Computed values

When tetragonal hydrogen in No. 139 is calculated with DFT-LDA (remark: without LO-TO splitting), the highest zone-center phonon is 4079 cm-1. As measured, H2 (P63/mmc) has a highest zone-centre phonon of 4150 cm⁻¹ (coherent Raman spectroscopy of the Q1(0) vibron). When hexagonal Ti$_{2}$In in No. 194 is calculated with DFT-LDA, the formation energy is -0.2 eV/atom. We ran rSCAN on orthorhombic PtNiSi$_{2}$ in No. 31 (remark: doubtful: it includes the strain energy of another functional's geometry) and found that its formation energy is -0.6 eV/atom. When Sr2CuAgP2 in P-6m2 is calculated with DFT (PBEsol), the formation energy is -0.8 eV/atom. We ran r2SCAN meta-GGA on tetragonal ordered Mo$_{2}$Si$_{0.75}$Ge$_{0.25}$ in No. 89 and found that its density is 8.742 g/cm³, its mean distance to the nearest neighbour is 2.521 Å, its lattice constant a is 5.957 Å, its lattice constant c is 4.949 Å, its mean distance from Si to its 10 nearest neighbours is 2.543 Å and its mean distance from Ge to its 10 nearest neighbours is 2.569 Å. When trigonal Th$_{2}$NBiO in No. 156 is calculated with r2SCAN meta-GGA, the formation energy is -2.2 eV/atom. We ran HSE06 hybrid DFT on tetragonal V$_{4}$C in No. 141 and found that its density of states within about 0.2 eV of the Fermi level is 0.314 states/eV per atom. We ran DFT-LDA on hexagonal PdBaAs in No. 187 and found that its density of states within about 0.2 eV of the Fermi level is 0.650 states/eV per atom, its mean Fermi velocity is 4.306 10⁵ m/s, its shear modulus (Hill average) is 28.36 GPa, its Young's modulus (Hill average) is 75.43 GPa, its elastic constant C11 is 130.4 GPa and its elastic constant C12 is 80.50 GPa. When Pd2PtAl in P4/mmm is calculated with r2SCAN meta-GGA, the bulk modulus is 200 GPa. We ran LMBJ on rhombohedral ordered Cs$_{0.5}$K$_{0.5}$H in No. 160 and found that its hole mass (harmonic mean over directions) is 1.570 m_e. When rhombohedral AgH$_{3}$N$_{3}$C$_{3}$O$_{3}$Cl in No. 160 is calculated with MACE-MPA-0 (machine-learned potential), the elastic constant C11 is 40.67 GPa, the elastic constant C12 is 29.18 GPa, the elastic constant C13 is 9.39 GPa, the elastic constant C33 is 29.63 GPa and the elastic constant C44 is -1.23 GPa. We ran r2SCAN+D3(BJ) on orthorhombic CsRb$_{2}$MgBr$_{5}$ in No. 71 (-0.75% (100) biaxial strain) and found that its static dielectric constant is 6.